Calculated properties

* B33 HfPt (Cmcm): rev-vdW-DF2 cell volume per atom 19 Å³ per atom [experiment: HfPt (Pm-3m): volume 16.85 Å³/atom (diffraction)]
* phenakite-type Li₂BeF₄: PET-OMat (a learned potential that was trained on PBE), at its own relaxed structure and not DFT's cell volume per atom 11 Å³ per atom [experiment: volume 10.82 Å³/atom (diffraction)]
* Zr₅Sn₃ (P6₃/mcm): HSEsol cell volume per atom 22 Å³ per atom
* CaFe2O4-type SrIn₂O₄: r²SCAN cell volume per atom 13 Å³ per atom [experiment: volume 13.10 Å³/atom (diffraction)]
* B20 FeGe (P2₁3): r²SCAN+rVV10 cell volume per atom 13 Å³ per atom [experiment: volume 12.89 Å³/atom (diffraction)]
* Ba₂YInSe₅ (Cmc2₁): rVV10 cell volume per atom 31 Å³ per atom [experiment: volume 29.37 Å³/atom (153 K, diffraction)]
* TiAl3-type TaPd₃: B3LYP cell volume per atom 16 Å³ per atom [experiment: volume 15.01 Å³/atom (diffraction)]
* chalcopyrite AgAlSe2 (I-42d): PBE+D3 cell volume per atom 24 Å³ per atom [experiment: volume 23.83 Å³/atom (diffraction)]
* millerite (NiS): vdW-DF3-opt2 cell volume per atom 14 Å³ per atom [experiment: volume 14.02 Å³/atom (diffraction)]
* NiCO3 (R-3c): PBE+U cell volume per atom 9 Å³ per atom [experiment: volume 9.05 Å³/atom (diffraction)]
* RbTbSe2 (R-3m): r²SCANh cell volume per atom 31 Å³ per atom [experiment: volume 30.37 Å³/atom (153 K, diffraction)]
* Nb: vdW-DF3-opt2 cell volume per atom 18 Å³ per atom [experiment: volume 18.07 Å³/atom (diffraction)]
* Zn3P2S8 (P-4n2): vdW-DF-cx cell volume per atom 21 Å³ per atom [experiment: volume 21.31 Å³/atom (diffraction)]
* KAg2SbS3 (P-1): LAK cell volume per atom 27 Å³ per atom [experiment: volume 24.70 Å³/atom (293 K, diffraction)]
* Cs2ZnGe3Te8 (P212121): HSEsol cell volume per atom 36 Å³ per atom [experiment: volume 35.86 Å³/atom (293 K, diffraction)]
* C14 Laves phase NbFe₂ (P6₃/mmc): vdW-DF2 cell volume per atom 14 Å³ per atom